r2SCAN+rVV10 run on MoN2 (space group R-3m, No. 166) finished: enthalpy of formation = -0.22 eV atom⁻¹
r2SCAN meta-GGA run on cubic RbCdF3 finished: enthalpy of formation = -2.71 eV atom⁻¹
r2SCAN+U run on orthorhombic perovskite CdTiO3 (space group Pnma, No. 62) finished: enthalpy of formation = -2.53 eV atom⁻¹ [measured: CdTiO3 (R-3): formation enthalpy = -1231 kJ/mol (298 K, Barin's thermochemical tables)]
r2SCAN+rVV10 run on KLa7Pt2Rh2Te6 (space group P-3m1, No. 164) finished: enthalpy of formation = -1.48 eV atom⁻¹
r2SCAN meta-GGA run on VOsIrZn (space group P4/nmm, No. 129) finished: enthalpy of formation = -0.36 eV atom⁻¹
r2SCAN meta-GGA run on AlTi9N12 (space group C2/m, No. 12) finished: enthalpy of formation = -1.72 eV atom⁻¹
r2SCAN+rVV10 run on Zr2FeNiSb2 (space group I-42d) finished: enthalpy of formation = -0.69 eV atom⁻¹
r2SCAN+rVV10 run on BaThSb2 (space group R-3m, No. 166) finished: enthalpy of formation = -1.26 eV atom⁻¹
HSE06 hybrid DFT run on LiGaZrSn2Ta2O13 (space group C222_1, No. 20) finished: enthalpy of formation = -2.46 eV atom⁻¹
r2SCAN meta-GGA run on Ta9C10 (space group P-1, No. 2) finished: enthalpy of formation = -0.52 eV atom⁻¹
r2SCAN meta-GGA run on Ba2SrH4Cl2 (space group I4/mmm, No. 139) finished: enthalpy of formation = -1.45 eV atom⁻¹
r2SCAN meta-GGA run on Be4ZrN4 (space group I4/m, No. 87) finished: enthalpy of formation = -1.22 eV atom⁻¹